Formula; Space group; System; experiment; Theory; Remark; Formation energy from the elements [eV/atom]
WVS3Se; P3m1; -; -; SevenNet-0 (machine-learned potential); doubtful: it includes the strain energy of another functional's geometry; -0.80
orthorhombic HfZr2N3; Cmcm; -; -; PET-OMAD-S (machine-learned potential); -; -1.97
hexagonal MnGa2PbO6; P-6m2; -; -; GGA-PBE; doubtful: it includes the strain energy of another functional's geometry; -1.18
trigonal Tl2Ga2SSe3; P3m1; -; -; PBEsol+D3(BJ); doubtful: it includes the strain energy of another functional's geometry; -0.31
BaCaTi2O6; P4/mmm; -; -; GGA-PBE; -; -3.11
tetragonal perovskite potassium niobate; -; -; KNbO3 (orthorhombic perovskite, Amm2): formation enthalpy -1336 kJ/mol (powder, 298 K, oxide melt solution calorimetry with thermochemical cycle); GGA-PBE; -; -2.55
cubic Ba2GaTaO6; Fm-3m; -; -; MACE-MPA-0 (machine-learned potential); -; -2.86
FeO; I-4m2; -; FeO (Fm-3m): formation enthalpy -272 kJ/mol, or -1.41 eV/atom; LDA; -; -1.06
rhombohedral Cd2Be2ZnTe5; R3m; -; -; r²SCAN; -; -0.45
Cs2S3; Cmc21; -; -; r²SCAN+D3(BJ); doubtful: it includes the strain energy of another functional's geometry; -1.09
rhombohedral Sc2LuAlO6; R3; -; -; r²SCAN; doubtful: it includes the strain energy of another functional's geometry; -3.64
rhombohedral Bi2RuTiO6; R3; -; -; r²SCAN; doubtful: it includes the strain energy of another functional's geometry; -1.74
tetragonal Rb2Cu2SeTe; P4mm; -; -; r²SCAN; -; -0.64
Al2SeS; -; 2D form; -; GGA-PBEsol; -; -0.75
rhombohedral Pt4S7Te; R3m; -; -; MACE-MPA-0 (machine-learned potential); -; -0.34
cubic NbWCo4; F-43m; -; -; GGA-PBEsol; -; -0.10
orthorhombic IrRuGe2; Pmc2_1; -; -; TPSS; doubtful: it includes the strain energy of another functional's geometry; -0.29
Cd5ZnO6; P-3m1; -; -; SevenNet-0 (machine-learned potential); -; -1.08
cubic Gd6Ni16Ge7; Fm-3m; -; -; PBE+U; -; -0.52
rhombohedral gadolinium orthogallate (GdGaO3); R3c; -; -; SevenNet-l3i5 (machine-learned potential); -; -2.62
Co2Ni3Si10; R-3m; -; -; GGA-PBEsol; -; -0.54
cubic Sr2HfFeO6; Fm-3m; -; -; GGA-PBE; doubtful: it includes the strain energy of another functional's geometry; -2.63
cubic InBaF3; Pm-3m; -; -; SevenNet-0 (machine-learned potential); -; -2.44
rhombohedral Sn5Ge4C; R3m; -; -; r²SCAN+SOC; doubtful: it includes the strain energy of another functional's geometry; 0.35